First-principles data

Within DFT (PBEsol), GeSiO4 (P2_1/c, monoclinic) (ε_[001] = -1.5%, uniaxial) is found to have a harmonic average of the effective mass of holes over crystal directions of 1.282 mₑ, a ΔE vs. the undeformed cell of 2.049 meV/atom and a longitudinal stress in uniaxial tension (+) or compression (−) of -4.766 GPa.
HfSiC2 (Cm, monoclinic) (-3% (001) biaxial strain, out-of-plane dimension fixed) was studied in DFT-LDA, where its ΔE vs. the undeformed cell equals 36.20 meV/atom and its mean biaxial stress (tension positive) equals -17.63 GPa.
tetragonal HfO2 was studied in DFT (PBE), where its calculated lowest direct band-gap energy E_dir equals 4.658 eV. Measurements on HfO2 (monoclinic, P21/c) find a smallest direct gap of 5.61 eV (powder, 300 K, diffuse reflectance).
A sheet of Sn4S2SeTe was studied in SCAN (remark: doubtful: it relaxed to a cell whose proportions differ from the given one's by over 8%), where its electron effective mass equals 0.26 mₑ.
Within r2SCAN meta-GGA, InGaAl2As2Sb2 (Pm, monoclinic) (-2.4% biaxial strain parallel to (001)) is found to have a largest Al–ligand distance in the first coordination shell of 2.640 Å and an out-of-plane strain normal to (001) of 1.280 %.
TiBr2 (titanium bromide) (Fm-3m, cubic) was studied in r2SCAN+rVV10, where its largest on-site spin moment equals 1.676 μ_B.
Within DFT (PBEsol), MgZnSe2 (magnesium zinc selenide) (Cm, monoclinic) (ε_[001] = -2.4%, uniaxial) is found to have a lattice parameter along the a axis of 15.08 Å, a length of lattice vector b of 4.129 Å, a lattice parameter c of 6.938 Å, a density ρ of 4.273 g/cc, a mean NN distance of 2.468 Å and a shortest Mg nearest-neighbour distance of 2.531 Å.
Within PET-OMat-S (machine-learned potential), Cd5SeTe4 (C2/m) is found to have a heat of formation of -0.32 eV atom⁻¹.